First-principles data

orthorhombic Ti5In (No. 65) by r2SCAN meta-GGA -> theoretical band gap 0.00 eV
D019 Fe3Ga (P63/mmc) by DFT (PBE) -> largest atomic moment 2.27 μB, magnetisation 1.59 T, size of the spin polarisation at Fermi level 50 %, lead of parallel spins over the best other order 66 meV per magnetic atom; vs measured: Fe3Ga (Fm-3m): ordered moment 1.5 μB (for Fe, 298 K, site A)
LiNi(SeO4)2 (P-1) by r2SCAN meta-GGA -> formation energy -0.93 eV per atom
LiAg2VO4 (C2/c) by r²SCAN+rVV10 -> density 5.27 g/cm³, energy above competing phases 77 meV/atom, cohesive energy 4.67 eV/atom
monoclinic Pd2HgSb2 (No. 11) by r²SCAN+rVV10 -> bulk modulus 80 GPa
monoclinic PaOF3 (No. 15) by r2SCAN meta-GGA -> volume 14.9 Å³ per atom
tetragonal K2ZnSiTe4 (No. 82) by HSE06 hybrid DFT -> theoretical least direct gap 2.57 eV
rhombohedral Li5SbS (No. 160) by r2SCAN meta-GGA -> volume 17.4 Å³ per atom
Y3GaS6 (Cmc21) by HSE06 hybrid DFT -> theoretical least direct gap 3.11 eV; vs measured: band gap 2.88 eV (powder, optical absorption edge)
orthorhombic BaEr2Se4 (No. 62) by HSEsol -> formation energy -2.26 eV per atom
tetragonal La4Ti3O9S3 (No. 129) by r²SCANh -> volume 15.8 Å³ per atom
monoclinic La3SnS3 (No. 5) by HSE06 hybrid DFT -> theoretical least direct gap 0.61 eV